First-principles data

| Formula | Space group | System | Method | Remark | Result | experimental value |
|---|---|---|---|---|---|---|
| AuYOS | Cmme, #67 | +1% biaxial strain in the (001) plane | PET-OMat-S+D3(BJ) (machine-learned potential) | - | average volume per atom 17.3 Å^3/atom | - |
| KBrF6 | R-3m | - | PBE0 | - | calculated direct gap E$_{g}$,dir 5.843 eV | - |
| ZnCu$_{6}$Ni | P4/mmm, #123 | +0.75% biaxial strain in the (001) plane | r²SCAN | - | average volume per atom 11.6 Å^3/atom | - |
| GaSnTlF$_{6}$ | P3, #143 | - | HSE06+BSE | - | E$_{b}$^exc of the direct-exciton ground state 0.891 eV; energy of the lowest optically active exciton 4.592 eV; n at 589 nm including e–h interaction 1.930 | - |
| PbGeSeO$_{6}$ | P312, #149 | on the lattice of PbGeTeO6 | PBEsol | - | incompressibility 84 GPa | - |
| Ti5Ta | Amm2 | - | EAM (force field) | - | average volume per atom 17.8 Å^3/atom | - |
| Ni$_{8}$Pt | I4/mmm, #139 | no spin | PBEsol | - | near-Fermi-level density of states (DOS, window half-width ≈ 0.4 eV) 2.251 states/eV per atom; E − E(FM start) 49.77 meV per Ni atom | - |
| C$_{6}$H$_{6}$BrNO | P2$_{1}$, #4 | - | rVV10 | doubtful | cell length a 3.889 angstrom | - |
| TiNbSi4 | F222 | -2.4% uniaxial strain along [010] | PBEsol | - | average volume per atom 13.8 Å^3/atom | - |
| rhenium ditelluride | Pa$\bar{3}$, #205 | - | r2SCAN+rVV10 | - | average volume per atom 23.0 Å^3/atom | - |
| Pd$_{2}$V | Immm, #71 | -1% biaxial strain in the (010) plane | r²SCAN | - | average volume per atom 14.0 Å^3/atom | unstrained Pd2V (Immm): volume = 14.18 Å³/atom (diffraction) |
| Ir$_{3}$Cr | Pm$\bar{3}$m, #221 | - | r²SCAN | - | magnetic moment per atom 0.35 μB/atom | - |
| VNa$_{2}$S$_{2}$F | C2/m, #12 | +3.38% shear strain between [010] and [100] | r²SCAN | - | maximum site-projected spin moment 1.663 Bohr magnetons | - |
| Ag$_{3}$Na$_{3}$As$_{2}$ | R$\bar{3}$m, #166 | - | MACE-MPA-0 (machine-learned potential) | - | lowest optical phonon frequency at Γ (imaginary shown as negative) 51.87 cm⁻¹ | - |
| PbGa$_{2}$BaO$_{6}$ | R$\bar{3}$, #148 | - | LDA | - | calculated direct gap E$_{g}$,dir 2.449 eV | - |
| Mn4FePtNi4 | P4mm | -0.8% biaxial strain in the (001) plane | HISS | - | calculated bandgap 0.00 eV | - |
| B$_{5}$PAs$_{3}$Sb | R3m, #160 | - | PBEsol | - | second-order elastic constant C$_{13}$ 42.47 GPa; second-order elastic constant C$_{33}$ 331.8 GPa; second-order elastic constant C$_{44}$ 107.7 GPa; ν$_{VRH}$ 0.160; empirically predicted hardness H$_{V}$ 17.98 GPa; longitudinal acoustic velocity (polycrystalline average) 7.600 km s⁻¹ | - |
| HfAuB4 | P6/mmm | - | PBEsol | without LO-TO splitting | highest optical phonon frequency at Γ 838 cm⁻¹ | - |
| PbFI | - | 2D sheet | rMS-RPBEl | - | electron affinity χ 3.84 eV | - |
| GaMn$_{3}$Hf$_{2}$ | R$\bar{3}$m, #166 | at 5 GPa | PBEsol+DMFT | - | highest long-lived on-site d-electron moment in the paramagnetic (PM) phase 0.635 Bohr magnetons; largest equal-time local magnetic moment of any d shell 2.105 Bohr magnetons; quasiparticle mass renormalization 1.598 | - |
| VPd6In | P4/mmm | at 2.5 GPa | r²SCAN | - | near-Fermi-level density of states (DOS, window half-width ≈ 0.2 eV) 0.608 states/eV per atom; near-E$_{F}$ spin polarization 38.77 %; maximum site-projected spin moment 1.472 Bohr magnetons | - |
| ordered GaTe$_{0.5}$S$_{0.5}$ | R3m, #160 | - | r²SCAN | - | conduction-band effective mass 0.22 m0 | - |
| Mg2Zn3S2Se3 | Imm2 | - | PBEsol | - | incompressibility 62 GPa | - |
| C$_{5}$H$_{4}$Br$_{2}$OS$_{2}$ | C2/c, #15 | at 3 GPa | DSH | - | calculated bandgap 4.02 eV | - |